DFT results

AlC₂TaTi₂ [P6₃mc, No. 186] by DFT (PBEsol) -> elastic tensor component C33 327.7 GPa, elastic tensor component C44 153.5 GPa, ν_VRH 0.193, polycrystalline P-wave velocity 7.263 km/s, transverse wave speed cT in a polycrystalline solid 4.479 km/s, Debye temperature (elastic) 632.4 K
Lu₂MgN [P6₃/mmc, No. 194], constrained to the MgSc₂N lattice by DFT (PBEsol) -> near-Fermi-level density of states (DOS, window half-width ≈ 0.2 eV) 0.882 states/eV per atom
Be2HgZnTe4 [P3m1] by DFT (PBEsol) -> calculated min. direct gap 0.730 eV
C₃MoSiTa [P3m1, No. 156] by PET-OMat-S (machine-learned potential) -> elastic tensor component C44 34.96 GPa, ν_VRH 0.360, polycrystalline P-wave velocity 6.104 km/s, transverse wave speed cT in a polycrystalline solid 2.851 km/s, Debye temperature (elastic) 411.2 K
CdIn₂S₄ (cadmium thioindate) [I4̄2m, No. 121], sheared by +1.5% between the [001] and [100] axes by r2SCAN meta-GGA -> static dielectric constant κ 9; vs measured: unstrained CdIn2S4 (Fd-3m): static permittivity 17
Mg₂RaS₂Te [Immm, No. 71] by HISS -> calculated min. direct gap 2.489 eV
RbBiSe2 [R-3m] by SevenNet-l3i5 (machine-learned potential) -> lowest zone-centre optic mode frequency (negative when imaginary) 44.56 1/cm
Al₂AsGa₂N₃ [Pmm2, No. 25] by r2SCAN meta-GGA -> V/N 13 Å^3/atom
ordered Cd₀.₇₅Hg₀.₂₅S₀.₇₅Te₀.₂₅ [Pmm2, No. 25] by HSE06 hybrid DFT -> calculated min. direct gap 0.927 eV
CuAgCoBr4 [I-4], -1.5% uniaxial strain along [110] by DFT (PBEsol) -> V/N 26 Å^3/atom
wurtzite AlAs [P63mc], at 3 GPa by DFT (PBEsol) -> V/N 22 Å^3/atom; vs measured: AlAs (F-43m) at ambient pressure: volume 22.67 Å³/atom (diffraction)
BaMgCu2P2 [P-3m1] by HSE12s -> bulk elastic modulus 74 GPa
La₃OSc [Pm3̄m, No. 221] by mBEEF (remark: doubtful: it includes the strain energy of another functional's geometry) -> E_f -1.2 eV/atom
AsPPdRb₂ [P2₁/m, No. 11] by rMS-RPBEl -> E_f -0.5 eV/atom
h-boron nitride [P6₃/mmc, No. 194], uniaxial strain ∥ [11̄00]: -0.75% by GFN1-xTB (tight binding) -> V/N 9 Å^3/atom; vs measured: unstrained BN (P63/mmc): volume 9.04 Å³/atom (diffraction)
InN₄Sc₂Y [Cmmm, No. 65] by sX-LDA -> calculated bandgap energy 1.5 eV
ordered Hf₀.₅Ti₀.₅W₃ [Cmmm, No. 65] by HSE06 hybrid DFT -> E_f 0.1 eV/atom
CdCu₂GeSTe₃ [Cm, No. 8] by SevenNet-0 (machine-learned potential) -> E_f -0.2 eV/atom
SZr₂ [P6₃/mmc, No. 194] by DFT (PBEsol) (remark: without LO-TO splitting) -> maximum zone-center phonon frequency (no LO-TO splitting) 330 1/cm
CdO₈Sn₃Zn [Cm, No. 8] by r²SCAN+D3(BJ)-ATM -> calculated bandgap energy 1.9 eV
Sn2Si2Ge3C [Cmm2] by MS2 -> near-Fermi-level density of states (DOS, window half-width ≈ 0.4 eV) 0.146 states/eV per atom
CuGaMn [P6₃/mmc, No. 194] by r2SCAN meta-GGA (remark: doubtful; without LO-TO splitting) -> maximum zone-center phonon frequency (no LO-TO splitting) 276 1/cm
Bi₂CaIn₄ [C2/m, No. 12] by DFT (PBEsol) -> avg. NN distance at the Ca site (12 neighbors) 3.422 Å
Cu2Ga3 [P-3m1], +2.25% uniaxial strain along [0001] by HSE06 hybrid DFT (remark: without LO-TO splitting) -> maximum zone-center phonon frequency (no LO-TO splitting) 201 1/cm